Calculations on TaNiB4 (Cmmm) with HISS yield a calculated band gap of 0.0 eV.

Calculations on ZrSeTe (P6₃mc) with HSE06+D3(BJ) yield a density of states within about 0.2 eV of the Fermi level of 0.130 states/eV per atom.

Calculations on V₂AlC MAX phase with RPA@r2SCAN yield a formation energy of -0.5 eV per atom. In experiments on it, the formation enthalpy is -188.3 kJ/mol (298 K, from measured equilibrium temperature).

Calculations on TaMo₂N₃ (R32) with r2SCAN+rVV10 yield a density of states within about 0.4 eV of the Fermi level of 0.495 states/eV per atom and an energy of mixing from MoN and TaN in the P-6m2 structure of -1.433 meV/atom.

Calculations on InAl2GaAsSb3 (Pm) with r2SCAN yield a lowest optical phonon at the zone centre (negative if imaginary) of 37.74 cm⁻¹.

Calculations on Zn2ScNO2 (Cmc21) with PBE0 (remark: without LO-TO splitting) yield a highest zone-center phonon of 620 cm⁻¹.

Calculations on Li₂ZnSiS₂Te₂ (C2) with PET-OMat-S (machine-learned potential) yield a shear modulus (Hill average) of 18.77 GPa, a Young's modulus (Hill average) of 48.05 GPa, a Poisson's ratio (Hill average) of 0.280, a longitudinal speed of sound in a polycrystal of 4.066 km/s, a transverse speed of sound in a polycrystal of 2.247 km/s and an elastic Debye temperature of 259.0 K.

Calculations on PSI (C2/m) with HSE06+D3(BJ) yield a volume of 24 Å³ per atom.